Computed values

At the PET-OMat-S (machine-learned potential) level, ordered Ta0.5Nb0.5W3 [P4/mmm] (remark: without LO-TO splitting) shows a highest optical phonon frequency at Γ of 249 cm⁻¹. According to r²SCAN+D3(BJ), LuB12 [Fm-3m] has a ΔHf of -0.27 eV atom⁻¹. At the DFT (r2SCAN) level, Fe4IrGa5 [P4/mmm] (same cell size and shape as Fe4IrAl5) shows a density of states within about 0.2 eV of the Fermi energy of 0.776 states/eV per atom, a spin polarisation in the vicinity of the Fermi level of -57.91 % and a highest spin moment of any atom of 2.157 μB. According to hybrid DFT (HSE06), Sc2In2P3F3 [C2] (-1.5% uniaxial deformation along [010]) has a first-shell P bond distance (max.) of 2.694 Å and a mean ε_trans of 0.663 %. According to PBEsol0, Cu2SnS2Te [Imm2] has a computed bandgap energy of 1.62 eV. According to hybrid DFT (HSE06), MgAuCl3 [R-3] has a ΔHf of -1.20 eV atom⁻¹. According to HSE06+D3, C16H24Cl4CuN2 [C2] has a computed bandgap energy of 2.97 eV. In experiments on it, the optical gap is 2.53 eV (ligand-to-metal charge-transfer edge). According to HSE06@PBE, ordered Ta0.5Nb0.5N [Imm2] ((001) in-plane biaxial strain of -2%) has a computed bandgap energy of 0.75 eV. According to r²SCAN+D3(BJ), C6Cl2P2S4 [P21/c] has a V/N of 20.0 Å³/atom. According to DFT (r2SCAN), LaAg2O4 [I41/a] (-1.5% biaxial strain in the (001) plane) has a V/N of 13.5 Å³/atom. According to hybrid DFT (HSE06), Ti5Ta [P-62m] (+2.4% uniaxial deformation along [0001]) has a density of states within about 0.2 eV of the Fermi energy of 1.023 states/eV per atom, a ΔE vs. the undeformed cell of 7.022 meV/atom and a uniaxial stress σ (positive in tension) of 5.384 GPa. According to DFT (PBEsol), In2B4P3Sb3 [P3m1] has a ΔHf of 0.16 eV atom⁻¹. At the DFT (r2SCAN) level, C10H8Cl2CuI2N2 [P-1] (+1% uniaxial deformation along [100]) shows a magnetic moment per atom of 0.04 Bohr magnetons per atom. According to PBEsol+DMFT, FeCo2Pb [Fm-3m] (same cell size and shape as FeCo2Ga) has a highest long-lived on-site d-electron moment in the paramagnetic (PM) phase of 2.429 μB and a maximum instantaneous local moment of a d shell of 2.638 μB. At the DFT (LDA) level, MnFe5Cd4 [P4/mmm] shows a V/N of 13.5 Å³/atom. At the DFT (PBEsol) level, V3RhPt4 [Amm2] (pressurized to 4 GPa) shows a V/N of 13.7 Å³/atom.